Computed values

Compound  Symmetry  Case  Method  Remark  Volume [Å^3/atom]  experiment
AlBAs₂  P4̄m2  -0.75% biaxial strain in the (001) plane  PBEsol+D3(BJ)  -  17  -
indium gallium aluminum arsenide In₂Ga₂AlAs₅  Imm2  -  r2SCAN  -  25  -
Bi4Se2S  R-3m  at 3 GPa  r2SCAN+rVV10  -  28  -
Cs₄Au₂PAs  Amm2  -  r2SCAN  -  36  -
intermetallic CoPt₂Sn  P4/mmm  -  r2SCAN  not the ground state  15  -
In2Ga2AsSb3  Pmm2  -2% biaxial strain in the (100) plane  SevenNet-0 (machine-learned potential)  -  31  -
tin carbide SnC  Cm  -  LDA  -  16  -
Bi2AsS2  C2/m  -  PBEsol0  -  25  -
EuGe2-type BaSi₂  -  +1.5% biaxial strain in the (0001) plane  PET-OMAD-S (machine-learned potential)  -  25  unstrained BaSi2 (P-3m1): volume = 25.20 Å³/atom (diffraction)
RbInSe  Cmcm  -  HSE06  -  34  -
strontium indium rhodium oxide Sr₂InRh₃O₈  R3m  -  mBEEF  -  14  -
TiRuCN  Pmm2  -  PBEsol  -  10  -
gallium aluminum arsenide GaAlAs₂  P3m1  -  CHGNet 0.3.0 (machine-learned potential)  -  24  -
VS2  R-3m  -  r2SCAN+D3(BJ)-ATM  -  18  -
intermetallic WPtAg  P4/nmm  -  HSE06  -  16  -
lithium strontium antimonide Li₄SrSb₂  R3̄m  -  PBEsol  -  23  -
palladium selenide Pd₄Se  P4̄2₁c  +1.2% uniaxial strain along [001]  OFR2  -  16  -
AuPO4  I-4  -  MACE-MPA-0 (machine-learned potential)  -  14  -
hafnium carbide Hf₂C  P4₂/mnm  -  LDA  -  16  -
WC-type ZrS  -  -  PET-MAD-S 1.6 (machine-learned potential)  -  18  ZrS (P4/nmm): volume = 19.88 Å³/atom (diffraction)
intermetallic SrMgZnGa₂  I4̄m2  -0.75% biaxial strain in the (110) plane  r2SCAN  -  22  -
indium gallium antimonide InGa₄Sb₅  R3m  at 1.5 GPa  HSE12s  -  29  -
intermetallic Nb₂V₃Ni  R3̄m  -  HSE06  -  14  -
Sc3Y2GaN6  P-6m2  -  MACE-MPA-0 (machine-learned potential)  -  15  -